DFT results

compound; symmetry; theory; remark; E_f [eV per atom]; observed
barium lead zirconium oxide BaPbZr2O6; I-42m; revTPSS; doubtful: it includes the strain energy of another functional's geometry; -2.9; -
Hf2GeSiO8; I-4; DFT-LDA; doubtful: it includes the strain energy of another functional's geometry; -3.2; -
calcium vanadium tin oxide CaVSnO5; C2/c; PBE+U; -; -2.5; -
Ni-Cu-In compound Ni3Cu3In2; R-3m; PET-OMat-S (machine-learned potential); -; 0.0; -
PtPdSbI; P3m1; SevenNet-0 (machine-learned potential); -; -0.3; -
Mn-Co-Pb-Sn compound MnCo3PbSn3; R3; MACE-MPA-0 (machine-learned potential); -; 0.2; -
NiTi2CN2; P3m1; GGA-PBE; -; -0.8; -
TiSn3S2Se6; P-3m1; PET-OMAD-S+D3(BJ) (machine-learned potential); -; -0.6; -
ordered LiGa0.5Al0.5Ge; F-43m; PBE+D3; doubtful: it includes the strain energy of another functional's geometry; -0.3; -
Fe3CoB4; Imm2; revPBE; doubtful: it includes the strain energy of another functional's geometry; -0.4; -
Mg2ZrTiO6; Fm-3m; AM05; doubtful: it includes the strain energy of another functional's geometry; -2.6; -
scandium indium nitride Sc2InN3; P-3m1; DFT-LDA; doubtful: it includes the strain energy of another functional's geometry; -1.5; -
SnSi3C4; P3m1; MACE-MPA-0 (machine-learned potential); -; 0.1; -
palladium cobalt nickel silicide PdCo2NiSi8; C2/m; r2SCAN meta-GGA; -; -0.4; -
Tl-Ga-Bi compound TlGaBi2; P-4m2; GGA-PBEsol; -; 0.1; -
nickel monosilicide; P63/mmc; GGA-PBE; doubtful: it includes the strain energy of another functional's geometry; 0.0; NiSi (Pnma): formation enthalpy -20.6 kcal/mol (298 K)
NiAuCu2In2; P-6m2; GGA-PBE; -; 0.0; -
ordered Mg0.75Cd0.125Zn0.125S; Cmmm; r2SCAN meta-GGA; doubtful: it includes the strain energy of another functional's geometry; -1.4; -
CdPbPF; P-6m2; PET-MAD-S 1.6 (machine-learned potential); -; -0.8; -
ordered Ba0.5Ca0.5Cu2O2; I-4m2; MS2; doubtful: it includes the strain energy of another functional's geometry; -1.4; -
beta-silicon nitride; P63/m; DFT-LDA; doubtful: it includes the strain energy of another functional's geometry; -1.5; formation enthalpy -828 kJ/mol, or -1.226 eV/atom (powder, 298.15 K, fluorine combustion calorimetry)
W3TiS2Se6; Pm; GGA-PBE; doubtful: it includes the strain energy of another functional's geometry; -0.7; -
cobalt indium telluride Co3In2Te2; R-3m; GGA-PBEsol; -; 0.0; -
barium aluminum tantalate; P4/mmm; GGA-PBE; -; -2.9; -
Ga6P3As2Sb; Cm; GGA-PBE; doubtful: it includes the strain energy of another functional's geometry; -0.3; -
WZrC2; P3m1; GGA-PBE; doubtful: it includes the strain energy of another functional's geometry; 0.0; -
PbZnCd3SeTe4; C222; GGA-PBE; -; -0.4; -
tantalum aluminum carbide Ta5AlC6; Pmmm; PET-MAD-S 1.6 (machine-learned potential); -; -0.6; -
ordered Sn0.375Si0.625; Amm2; PW91; doubtful: it includes the strain energy of another functional's geometry; 0.2; -
Ni-Ti compound NiTi2; Fm-3m; vdW-DF-C09; -; 0.1; NiTi2 (cubic, Fd-3m): formation enthalpy -80.8 kJ/mol (298 K)
WNbSTe3; P3m1; r2SCAN+rVV10; -; -0.4; -
potassium yttrium tin oxide KYSn2O6; P4/mmm; GGA-PBEsol; -; -2.1; -